Computed values

BeZnSe2 (P3m1), (11-20) surface, 7.7 Å film | HSE06@PBE | calculated smallest direct gap 3.611 eV
wurtzite CdTe, aluminum replacing cadmium (AlCd), Al doping level: 25% | GGA-PBEsol | calculated widest gap near the Fermi level 0.275 eV | calculated gap between filled and empty levels 0.000 eV; vs experiment: CdTe (P63mc): band gap 1.47 eV (film, UV-Vis absorption)
Rb2BrI (P4/mmm), neutral H interstitial, 32-atom cell, from the pure elements | LDA (remark: doubtful: it includes the strain energy of another functional's geometry) | defect formation energy 2.26 eV
ordered Al₀.₂₅In₀.₅Ga₀.₂₅P (No. 111) | rSCAN (remark: doubtful: it includes the strain energy of another functional's geometry) | energy of mixing from In3GaP4 and Al3GaP4 in the P-43m structure 8.508 meV/atom
BiTeI (No. 156), 2D slab, 2 monolayers | HSEsol | calculated smallest direct gap 1.804 eV; vs experiment: bulk BiTeI (P-3m1): band gap 0.38 eV
La₂HgPbSi₂ (No. 44) | GGA-PBEsol | energy of formation -0.47 eV/atom
Sb4Se3Te3 (C2/m), sheet, 1 layer | LDA | calculated band gap 0.48 eV; vs experiment: bulk Sb2Se1.5Te1.5 (alloy): optical gap 0.09 eV (optical properties)
BN (No. 187), 2D slab, 5 monolayers | rev-vdW-DF2 | mean distance to the nearest neighbour 1.449 Å | height between the outermost atoms 13.05 Å | mean spacing of the layers 3.263 Å
CoNi₂RuSi₈ (No. 123) | RPBE | density of states within about 0.4 eV of the Fermi level 0.283 states/eV per atom
ordered In₀.₂₅Ga₀.₅Al₀.₂₅As (No. 115), neutral indium vacancy (VIn), 64-atom simulation cell, with respect to the elemental phases | r²SCAN | defect formation energy 3.38 eV
Cu2AlGaO4 (P-3m1), (11-20) surface, 7.4 Å film | GGA-PBE | surface energy 1.04 J/m2
Ni2CuSn (Ama2) | r²SCAN+rVV10 | density of states within about 0.2 eV of the Fermi level 0.554 states/eV per atom